First-principles data

Al3GaPAs2Sb (P1) was studied in GGA-PBEsol, where its energy of formation equals -0.33 eV/atom.

Vanadium on the Zn site in hexagonal ZnTiO3 (with 25% vanadium) was studied in mBEEF, where its net spin moment of the cell equals 2.999 μB and its largest spin moment on one atom equals 2.502 μB.

The (110) surface plane of tetragonal Y2PdGa (P4/mmm) (d_slab = 7.4 Å) was studied in r²SCAN+SOC, where its work function equals 3.42 eV.

Within r²SCAN, neutral antisite Sc on the Bi sublattice in hexagonal Sc4SnBiN2 (P-6m2) (32-site supercell, all Δμ = 0 relative to the elemental phases) is found to have a defect formation energy of 0.71 eV.

monoclinic La4N2O3 (C2/m) was studied in EV93, where its mean electron mass equals 1.18 m_e.

Ir on the Co site (site 2 of 3) in orthorhombic Co3NiSi2 (Pmn2_1) (site fraction 1/12) was studied in PBEsol+DMFT, where its largest lasting moment of a d shell in the paramagnet equals 0.380 μB and its largest instantaneous moment of a d shell equals 1.420 μB.

Within GGA-PBEsol, the (111) surface plane of cubic MgGa3 (Pm-3m) (d_slab = 7.2 Å) is found to have a work function of 4.03 eV.

Experiment gives undoped CdSiAs2 (I-42d) a band gap of 1.55 eV. Within HSE, Mn on the Si site in chalcopyrite CdSiAs2 (with 25% manganese) is found to have a calculated widest gap near the Fermi level of 0.493 eV, a calculated gap between filled and empty levels of 0.000 eV, a net spin moment of the cell of 3 μB and a largest spin moment on one atom of 4.016 μB.

Within HSE, the (110) surface plane of tetragonal VWGeSi3 (P4mm) (d_slab = 4.5 Å) (remark: doubtful: it includes the strain energy of another functional's geometry) is found to have a surface energy of 2.11 J/m2.

Within r²SCAN, the (10-10) surface of Zr2Ni4GaSb (P-3m1) (7.1 Å film) is found to have a density of states within about 0.2 eV of the Fermi level of 0.745 states/eV per atom.

Within GGA-PBEsol, monoclinic Y3ScAl2N6 (C2/m) is found to have a shear modulus (Hill average) of 106.1 GPa, a Young's modulus (Hill average) of 262.6 GPa, an energy of mixing from Sc2AlN3 and Y2AlN3 in the C2/m structure of 40.31 meV/atom, a Poisson's ratio (Hill average) of 0.238, a longitudinal speed of sound in a polycrystal of 7.753 km/s and a transverse speed of sound in a polycrystal of 4.547 km/s.

Within PET-MAD-S 1.6 (machine-learned potential), Nb12Bi3Sb (Fm-3) is found to have an energy of formation of -0.12 eV/atom.

Within OFR2, Ru substituting for Zr in AlB2-type ZrB2 (P6/mmm) (1 in 8) is found to have a substitution energy of 4.07 eV.

A neutral V vacancy (site 2 of 4) in V8GaC4 (P-1) (26-atom cell) was studied in LDA, where its density of states within about 0.4 eV of the Fermi level equals 0.692 states/eV per atom.

A neutral Zr vacancy defect in monoclinic ZrPd6Au2 (C2/m) (36-site supercell, all Δμ = 0 relative to the elemental phases) was studied in PET-MAD-S 1.6 (machine-learned potential), where its defect formation energy equals 4.30 eV.

Co on the Fe site in trigonal Ba3RuFe2O9 (P-3m1) (site fraction 1/4) was studied in GGA-PBEsol, where its density of states within about 0.4 eV of the Fermi level equals 0.478 states/eV per atom, its spin polarisation near the Fermi level equals 16.03 %, its net spin moment of the cell equals 17.97 μB and its largest spin moment on one atom equals 2.950 μB.

Within r²SCAN+rVV10, K on the Ba site in cubic Ba2LaFeO6 (Fm-3m) (site fraction 1/8) (remark: not the ground state) is found to have a net spin moment of the cell of 13 μB and a largest spin moment on one atom of 2.513 μB.

Within r²SCAN+rVV10, the (100) surface plane of monoclinic Co8Pt3 (C2/m) (d_slab = 11.7 Å) (remark: doubtful: it includes the strain energy of another functional's geometry) is found to have a surface energy of 2.79 J/m2.

Within GGA-PBEsol, P on the Te site in tetragonal Mg2CdHgTe4 (I-4) (site fraction 1/16) is found to have a substitution energy of 1.56 eV.

Within GGA-PBEsol, a (001) thin film of LiInF3 (thickness t ≈ 13 Å (ordered-cell indices), Al substitution at the outermost In sites) is found to have a mean distance to the nearest neighbour of 1.856 Å, a height between the outermost atoms of 10.72 Å and a distance from a replaced site to the nearest atom of the rest of the film of 1.690 Å.

Ir on the Ru site (next to 7 Al and 1 Mo) in orthorhombic MoRu6Al5 (Immm) (site fraction 1/12) was studied in vdW-DF2, where its density of states within about 0.4 eV of the Fermi level equals 0.446 states/eV per atom.

Within r²SCAN+SOC, neutral antisite In on the Ir sublattice (14-fold site) in tetragonal Ir3RhIn4 (I4/mmm) (32-site supercell, all Δμ = 0 relative to the elemental phases) (remark: doubtful: it includes the strain energy of another functional's geometry) is found to have a defect formation energy of 1.83 eV.

Within r²SCAN, tetragonal Zn2GeSiP4 (I-4) is found to have a lattice constant a of 5.412 Å and a lattice constant c of 10.58 Å.

Within HSE, neutral antisite C on the Ti sublattice in trigonal TiNbCAs (P-3m1) (32-site supercell, all Δμ = 0 relative to the elemental phases) (remark: doubtful: it includes the strain energy of another functional's geometry) is found to have a defect formation energy of 7.91 eV.